Computed values

| Formula | Space group | Theory | Atomic volume [Å³/atom] | experimental value |
|---|---|---|---|---|
| LaMg2Si2 | P4/mmm, No. 123 | r²SCAN | 21.7 | - |
| wolframite-type ScTaO4 | - | r²SCAN | 11.7 | - |
| HfZrOs2 | Fm-3m, No. 225 | r²SCAN | 17.3 | - |
| Tl3PO4 | P63 | r²SCAN | 20.0 | - |
| LiSc2Tc | Fm-3m, No. 225 | r²SCAN | 17.7 | - |
| BaGaGeH | P3m1, No. 156 | r2SCAN+rVV10 | 20.9 | - |
| LaOs2B2 | Fddd, No. 70 | r2SCAN+rVV10 | 15.3 | - |
| CaCo2Si2 | I4/mmm, No. 139 | r2SCAN+rVV10 | 14.7 | - |
| orthorhombic RuB2 | - | r2SCAN+rVV10 | 8.9 | volume = 8.97 Å³/atom (diffraction) |
| Ga27As26Se | F-43m, No. 216 | r²SCAN | 22.9 | - |
| Y2SbSe | P4/mmm, No. 123 | r2SCAN+rVV10 | 26.7 | - |
| Cu26Au | Fm-3m | r²SCAN | 11.7 | - |